- Ru3ZrSc2Si3 (#38): hybrid DFT (HSE06) theoretical electronic band gap 0.0 eV
- WPdPt (Cmcm), +3.6% biaxial strain in the (100) plane, other dimensions held: HSEsol theoretical electronic band gap 0.0 eV
- pyrochlore-type indium disilicate: hybrid DFT (HSE06) theoretical electronic band gap 3.7 eV
- SnI2 (P3m1), +1.12% shear strain between [0001] and [1-100]: hybrid DFT (HSE06) theoretical electronic band gap 2.3 eV [experiment: SnI2 (C2/m): optical gap 2.57 eV (the direct exciton band, at 13 K, by polarised reflectivity, on a single crystal)]
- PSCl (#156): DFT (LDA) theoretical electronic band gap 1.0 eV
- Al2GaP3 (#156), at 0.5 GPa: HSEsol theoretical electronic band gap 2.1 eV
- NaN3 (R-3m), started as R3m: hybrid DFT (HSE06) theoretical electronic band gap 5.5 eV
- Bi5Ga4In (#119): hybrid DFT (HSE06) theoretical electronic band gap 0.0 eV
- SnAg3F7 (#8), at 2 GPa: DFT (LDA) theoretical electronic band gap 0.5 eV
- tungsten trioxide (#60), at 6 GPa: hybrid DFT (HSE06) (remark: doubtful: two programs disagree under PBEsol) theoretical electronic band gap 2.9 eV [experiment: WO3 (phase not stated) at ambient pressure: band gap 2.7 eV (indirect, approximate)]
- Zn2Sn3SeSTe3 (#8): TM theoretical electronic band gap 0.5 eV
- Tl3FBr2 (#71): LAK theoretical electronic band gap 2.1 eV
- ZnCoMn2 (#99), at 2.5 GPa: DFT (LDA) theoretical electronic band gap 0.0 eV
- SnSi3 (#10): hybrid DFT (HSE06) theoretical electronic band gap 0.3 eV
- SnCuSeS2 (#12): hybrid DFT (HSE06) theoretical electronic band gap 0.0 eV
- MoHfSi (#189): HISS theoretical electronic band gap 0.0 eV